Simulation summary

## tetragonal BaZrO3 (I4/mcm, no. 140), La substitutional on Zr (La_Zr), site fraction 1/6
HSE06 results
calculated width of the largest electronic gap close to EF: 4.322 eV
calculated HOMO-LUMO gap: 0.000 eV
net μ_spin per cell: 1 μ_B
largest local spin magnetic moment μ_spin: 0.243 μ_B
experiment: undoped BaZrO3 (perovskite, Pm-3m): band gap = 5.0 eV (powder, optical spectroscopy)

## tetragonal Na2BrCl (P4/mmm, no. 123), neutral Cl-on-Br antisite defect (Cl_Br), supercell size: 32 atoms
PW91 results
calculated width of the largest electronic gap close to EF: 4.542 eV
calculated HOMO-LUMO gap: 4.542 eV

## monoclinic SiGe5N8 (Pm, no. 6)
PBE0 results
calculated width of the largest electronic gap close to EF: 4.870 eV
calculated HOMO-LUMO gap: 4.870 eV

## GeSi5N8 (I-4), C substituting for N (next to 1 Ge and 2 Si), 12.5% C
PBEsol+D3(BJ) results
calculated width of the largest electronic gap close to EF: 2.449 eV
calculated HOMO-LUMO gap: 0.000 eV

## Ge3SiO8 (C2/m), neutral H interstitial, 36-atom cell
r2SCAN+rVV10 results
calculated width of the largest electronic gap close to EF: 3.086 eV
calculated HOMO-LUMO gap: 0.000 eV

## spinel Mg2SiO4
PBEsol0 results
calculated width of the largest electronic gap close to EF: 7.287 eV
calculated HOMO-LUMO gap: 7.287 eV
experiment: Mg2SiO4 (forsterite, olivine, Pnma): band gap = 8.8 eV (approximate)

## AlIn2GaO6 (P-6m2), Zn substituting for In, 1 in 6
HSE06 results
calculated width of the largest electronic gap close to EF: 2.889 eV
calculated HOMO-LUMO gap: 0.000 eV
net μ_spin per cell: 1 μ_B
largest local spin magnetic moment μ_spin: 0.121 μ_B

## cubic GaAl3N4 (P-43m, no. 215)
r2SCAN results
calculated width of the largest electronic gap close to EF: 4.042 eV
calculated HOMO-LUMO gap: 4.042 eV
experiment: GaAl3N4 (alloy, P63mc): band gap = 5.2 eV (film, doped, 295 K, photoluminescence)

## trigonal HfSSe (P3m1, no. 156), biaxially strained by +1% in the (0001) plane
HSE06@PBE results
calculated width of the largest electronic gap close to EF: 1.507 eV
calculated HOMO-LUMO gap: 1.507 eV

## monoclinic Sc4HfZrO10 (Pm, no. 6)
r2SCANh results
calculated width of the largest electronic gap close to EF: 6.055 eV
calculated HOMO-LUMO gap: 6.055 eV

## tetragonal La2PbS4 (I-42d, no. 122)
PBE+D3(BJ) results
calculated width of the largest electronic gap close to EF: 2.192 eV
calculated HOMO-LUMO gap: 2.192 eV

## monoclinic WMo3S5Se3 (Pm, no. 6), neutral missing Se atom (v_Se) (next to 2 Mo and 1 W), supercell size: 24 atoms
r2SCAN+rVV10 results
calculated width of the largest electronic gap close to EF: 0.400 eV
calculated HOMO-LUMO gap: 0.400 eV

## Mg2TiGeO6 (R3), Si substituting for Ge, 1 in 4
PBE results
calculated width of the largest electronic gap close to EF: 3.339 eV
calculated HOMO-LUMO gap: 3.339 eV

## trigonal CsInMoWO8 (P3m1, no. 156), neutral missing O atom (v_O) (site 4 of 4), supercell size: 36 atoms
r2SCAN+rVV10 results
calculated width of the largest electronic gap close to EF: 2.788 eV
calculated HOMO-LUMO gap: 2.788 eV

## cubic VCoSi (F-43m, no. 216)
WC results
calculated width of the largest electronic gap close to EF: 0.555 eV
calculated HOMO-LUMO gap: 0.555 eV

## NaLaO2 (I41/amd), Ca substituting for Na, 1 in 8
PBE results
calculated width of the largest electronic gap close to EF: 2.943 eV
calculated HOMO-LUMO gap: 0.000 eV